Computed values

formula  symmetry  system  method  remark  result  experimental value
Ga2PbH2  P-3m1, no. 164  -  PET-OMat-S (machine-learned potential)  -  c44 17.82 GPa; polycrystalline Poisson's ratio ν (Hill average) 0.385; longitudinal sound velocity vl (polycrystalline) 2.731 km s⁻¹; aggregate shear-wave velocity VS 1.181 km s⁻¹; Debye temperature ΘD from the average sound velocity 156.8 K  -
Pb6S5Se  C2/m, no. 12  pressurized to 2 GPa  DFT-LDA  -  volume per atom 24.2 Å^3/atom  -
Zn3CdSe3Te  Pmm2, no. 25  +3.6% shear deformation between [010] and [100]  PBE0@PBE  -  calculated direct band gap 2.282 eV  -
CsW3Cl9  P-3  +0.8% biaxial strain in the (0001) plane  DFT (PBEsol)  -  ΔE vs. the undeformed cell 0.042 meV atom⁻¹; average in-plane stress (tensile positive) 0.129 GPa  -
delafossite-type CuNdO2  -  -  DFT (PBE)  -  magnetic moment 0.75 μB/atom  -
AlY3O6  R3, no. 146  -  DFT (PBE)  doubtful: it includes the strain energy of another functional's geometry  ΔHf -3.31 eV atom⁻¹  -
Pt2Ni3Cu5  C2/m  -  PET-OMat-S (machine-learned potential)  without LO-TO splitting  highest-frequency Γ mode without LO–TO splitting 259 cm⁻¹  -
AlInO3  P6_3/mmc, no. 194  under biaxial strain of -1.5% in the (0001) plane  DFT (PBE)  -  orientationally averaged effective hole mass (harmonic average) 1.593 m₀  -
Cu2MnGaSe4  I-4  +1% uniaxial strain along [001], other dimensions held  MACE-MPA-0 (machine-learned potential)  -  ΔE vs. the undeformed cell 0.511 meV atom⁻¹; uniaxial stress σ (positive in tension) 0.713 GPa  -
Al4NPSb2  R3m  -  DFT (PBEsol)  -  ΔHf -0.14 eV atom⁻¹  -
wurtzite-derived orthorhombic zinc tin nitride  Pna2_1, no. 33  -  rev-vdW-DF2  doubtful: it includes the strain energy of another functional's geometry  ΔHf 0.00 eV atom⁻¹  -
Co4GdMg  F-43m, no. 216  -  DFT (PBEsol)  not the ground state; doubtful: the average over energy may be far from the value at the Fermi level itself, and can even change the other way  density of states within about 0.2 eV of the Fermi energy 1.377 states/eV per atom  -
Li2InF3  Immm, no. 71  pressurized to 4.5 GPa  PET-OMAD-S+D3(BJ) (machine-learned potential)  -  volume per atom 11.1 Å^3/atom  -
NiCoGeSi  Pmc2_1, no. 26  +3.6% shear deformation between [001] and [100]  DFT-LDA  -  average nearest-neighbour interatomic distance 2.256 Å; d_min(Ni–first shell) 2.292 Å; distance from nickel to the furthest atom in its first coordination sphere 2.744 Å  -
BiSb3Se3Te3  -  nanosheet, isotropic in-plane strain of -1.2%  DFT (PBEsol)  -  calculated bandgap energy 0.65 eV  -
In2SeS  -  nanosheet, isotropic in-plane strain of +2.4%  DFT (PBEsol)  doubtful  IP 6.17 eV  -
anti-La2O3-type Mg3Sb2  -  -  DFT-LDA  -  volume per atom 25.1 Å^3/atom  volume 26.18 Å³/atom (diffraction)
LuYIn4Ga2  Pmm2  +3% biaxial strain in the (001) plane  vdW-DF-C09  -  volume per atom 22.8 Å^3/atom  -
RuCr2PdP4  P-3m1, no. 164  -  MACE-MPA-0 (machine-learned potential)  -  c44 96.32 GPa  -
SnGeTe2  P4/mmm, no. 123  +2% (100) biaxial strain, out-of-plane dimension fixed  DFT (PBEsol)  -  average nearest-neighbour interatomic distance 3.084 Å; d_min(Sn–first shell) 3.084 Å; distance from tin to the furthest atom in its first coordination sphere 3.122 Å  -
cubic cadmium sulfide  F-43m, no. 216  pressurized to 2 GPa  PBE0  -  calculated bandgap energy 2.69 eV  CdS (sphalerite, F-43m) at ambient pressure: band gap 2.42 eV (298 K)
hexagonal GST  -  under biaxial strain of -2.4% in the (0001) plane  DFT-LDA  without LO-TO splitting  highest-frequency Γ mode without LO–TO splitting 180 cm⁻¹  unstrained Ge2Sb2Te5 (alloy, P-3m1): highest zone-centre phonon 173.4 cm⁻¹ (Raman scattering at 633 nm)
SnSi2  P3m1, no. 156  -  LAK  -  volume per atom 25.5 Å^3/atom  -
GaSrLiP2  I-4m2, no. 119  +2% axial strain along [110] at fixed cross-section  HSE06@PBE  -  calculated direct band gap 1.540 eV  -